crystal, space group, system, method, result, experiment
TaVN2, Imm2, keeping the TaNbN2 lattice, DFT-PBEsol, electronic DOS in a window of about ±0.2 eV centered on the Fermi energy 0.097 states/eV per atom, -
ordered Zr0.5Ti0.5C, P4/mmm, -, DFT-r2SCAN, bulk modulus B 238 GPa, -
SiSn, Pmma, -1.2% biaxial strain in the (100) plane, DFT-PBEsol, total energy per atom referenced to zero strain 3.519 meV per atom; mean in-plane normal stress in the tension-positive convention -1.676 GPa, -
TiSnS4, P3m1, at 1 gigapascals, PBE+D3(BJ), cell length a 3.515 Å; lattice parameter c 11.24 Å; density ρ 4.069 g/cc; mean NN distance 2.490 Å; minimum first-shell distance around Ti 2.440 Å; largest Ti–ligand distance in the first coordination shell 2.446 Å, -
LiBaGaP2, I-4m2, -, MACE-MPA-0 (machine-learned potential), atomic volume 22 Å³/atom, -
PtPdSi2, Pmn21, -2% uniaxial strain along [100], DFT-PBEsol, atomic volume 15 Å³/atom, -
Ta5P6, P63/mcm, -, SevenNet-0 (machine-learned potential), elastic stiffness c44 47.18 GPa, -
CePbCuO4, I4mm, -, DFT-PBEsol, atomic volume 14 Å³/atom, -
Al3InN4, Pm-3m, -1% uniaxial strain along [110], PET-OMat-S (machine-learned potential), atomic volume 10 Å³/atom, -
NiSi, P4/mmm, -, DFT-PBE, atomic volume 11 Å³/atom, NiSi (Pnma): volume 12.15 Å³/atom (diffraction)
AuCu5Sn6, P-3m1, -3% biaxial strain in the (10-10) plane, revPBE, electronic DOS in a window of about ±0.4 eV centered on the Fermi energy 0.318 states/eV per atom, -
NbMoS4, -, "sheet, +2% uniaxial strain in its plane, at right angles to a shortest lattice vector", PW91, E_vac − E_F 6.1 eV, -
ScGeSe2I, I-4m2, -, DFT-r2SCAN, E_form -0.9 eV per atom, -
Sr2RuPbO6, I4/m, -, MACE-MPA-0 (machine-learned potential), atomic volume 14 Å³/atom, -
RuNbO4, Cmmm, -, DFT-PBEsol, electronic DOS in a window of about ±0.2 eV centered on the Fermi energy 0.601 states/eV per atom; spin polarization P close to the Fermi level -42.15 %; maximum site-projected spin moment 0.754 μB, -
RuFe, Cmmm, at 16 gigapascals, DFT (LDA), electronic DOS in a window of about ±0.2 eV centered on the Fermi energy 1.343 states/eV per atom; average v_F 3.772 10⁵ m/s; spin polarization P close to the Fermi level -10.22 %; maximum site-projected spin moment 2.343 μB, -
PtBi2, P31m, biaxially strained by -2% in the (0001) plane, WC, electronic DOS in a window of about ±0.2 eV centered on the Fermi energy 0.353 states/eV per atom, -
AgNiCu2, P4mm, on the lattice of CoNiCu2, DFT-PBEsol, c-axis resistivity–mean free path product 8.565 10⁻¹⁶ Ω m², -
HgInS2, P63/mmc, -, DFT-PBE, electronic DOS in a window of about ±0.2 eV centered on the Fermi energy 0.263 states/eV per atom, -
Rb4CrS4, P-43m, -, DFT-PBEsol, magnetization M 0.2 μB/atom, -
AuTl3, Pm-3n, -, PET-OMat-S (machine-learned potential), atomic volume 28 Å³/atom, -
LiCaAgAl, F-43m, -, PET-OMAD-S (machine-learned potential), bulk modulus B 46 GPa, -
ordered Ge0.5Sn0.5O2, Cmmm, +3% axial strain along [010] at fixed cross-section, rigid-ion Morse (force field), total energy per atom referenced to zero strain 13.16 meV per atom; longitudinal stress in uniaxial tension (+) or compression (−) 12.62 GPa, -
CrVCl6, R3, -, rev-vdW-DF2, E_form -1.3 eV per atom, -